Computed values

Pd2AgGa in P4/mmm by r²SCAN => DOS within ~0.4 eV of EF 0.282 states/eV per atom
Ga2BiAs in P-4m2 by PBEsol => volume 27.0 Å³ per atom
Zr2MoWSe8 in Pm, 2/2 superlattice by r2SCAN+D3(BJ) => average nearest-neighbor distance around Mo (CN = 6) 2.563 angstrom, average nearest-neighbor distance around W (CN = 6) 2.563 angstrom
CsPbP in R3m by RPA@r2SCAN => formation energy -0.35 eV atom⁻¹
Y4C2SeS in R3m, 2/2 superlattice by HSE06 => volume 19.5 Å³ per atom
CaLaCuSe3 in P2_1/m by r²SCAN (remark: doubtful) => mh* (harmonic average over directions) 1.043 m₀
MgTaPtAu in P4/mmm, 2/2 superlattice by MACE-MPA-0 (machine-learned potential) => volume 16.9 Å³ per atom
chalcopyrite ZnSiAs2 by PET-OMat-S (machine-learned potential) => formation energy -0.19 eV atom⁻¹ [experimental value: formation enthalpy -92.9 kJ/mol]
HfCo4Zn in F-43m by r²SCAN => DOS within ~0.4 eV of EF 0.890 states/eV per atom, spin polarisation near the Fermi level -51.89 %, largest atomic spin magnetic moment 1.653 Bohr magnetons
inverse Heusler Mn2CoGe in F-43m by LDA (remark: doubtful) => DOS within ~0.4 eV of EF 0.789 states/eV per atom, largest atomic spin magnetic moment 2.988 Bohr magnetons
LaCuZn2Si in Imm2 by PBEsol => theoretical E_gap 0.00 eV
Hf2GaC in R3m by PBEsol => volume 15.9 Å³ per atom
InCl in Fm-3m by PBEsol => volume 30.8 Å³ per atom [experimental value: InCl (P213): volume 29.56 Å³/atom (diffraction)]
TaCuNiPd in P2_1/m, 1/1 superlattice by r²SCAN => average nearest-neighbor distance around Ni (CN = 12) 2.668 angstrom, average nearest-neighbor distance around Cu (CN = 12) 2.688 angstrom
LaYMgGa in P4mm by WC => DOS within ~0.4 eV of EF 0.849 states/eV per atom
CuNi in P-6m2, 3/3 superlattice by SOGGA => volume 10.7 Å³ per atom